CaAuO2 in C2/m, #12
functional: r2SCAN
volume: 14 Å³/atom

ZrAsTe in Immm, #71
functional: r2SCAN
volume: 24 Å³/atom

Ca2Pd4Al3 in Cmce, #64
functional: r2SCAN+rVV10
volume: 18 Å³/atom

Gd3InSi in I4/mcm, #140
functional: r2SCAN
volume: 27 Å³/atom

KPaO3 in Pm-3m, #221
functional: r2SCAN
volume: 17 Å³/atom

ThCr2Si2-type BaCo2As2 in I4/mmm
functional: r2SCAN+rVV10
volume: 19 Å³/atom

Ca2Pt2Zn in Immm
functional: r2SCAN+rVV10
volume: 21 Å³/atom

LuCu2O4 in I4_1/a, #88
functional: r2SCAN
volume: 11 Å³/atom

BiCoO(AsO4) in P-1
functional: r2SCAN+rVV10
volume: 13 Å³/atom

YZr2N3 in P-3m1, #164
functional: LDA
volume: 12 Å³/atom

YMnSi in P4/nmm, #129
functional: r2SCAN
volume: 19 Å³/atom

Mg16Cr7N24Te in Pm
functional: r2SCAN
volume: 12 Å³/atom

strontium perrhenate in P-3m1, #164
functional: r2SCAN
volume: 18 Å³/atom

NaAgTe in Cmcm, #63, spin-restricted
functional: r2SCAN+rVV10
volume: 27 Å³/atom

HgBe2Te3 in Cc, #9
functional: r2SCAN+rVV10
volume: 26 Å³/atom

CrSi15N32 in R-3, #148
functional: r2SCAN
volume: 7 Å³/atom

Ga2Ti7O6 in C2/m, #12
functional: r2SCAN
volume: 12 Å³/atom

Hf2Ti2N3 in C2/m, #12
functional: r2SCAN+rVV10
volume: 12 Å³/atom

Y4GeS3 in R-3m, #166
functional: r2SCAN
volume: 22 Å³/atom

polonium dioxide in Pbca, #61
functional: HSE06
volume: 15 Å³/atom
experiment: PoO2 (Fm-3m): volume 14.93 Å³/atom (diffraction)

Er3CuAl3Ge2 in P-62m, #189
functional: PBEsol
volume: 19 Å³/atom

TiAg20Au15 in Pmm2
functional: r2SCAN
volume: 17 Å³/atom

Ca3V2O7 in Cmc2_1, #36
functional: r2SCAN+U
volume: 12 Å³/atom

PdSbSe in P2_13, #198
functional: r2SCAN
volume: 22 Å³/atom
experiment: volume 21.08 Å³/atom (diffraction)